formula	symmetry	theory	theoretical smallest direct gap [eV]	measured
YNbO4	P-4m2, tetragonal	HSE03	3.162	YNbO4 (monoclinic fergusonite, C2/c): band gap 4.55 eV (powder, UV-vis diffuse reflectance)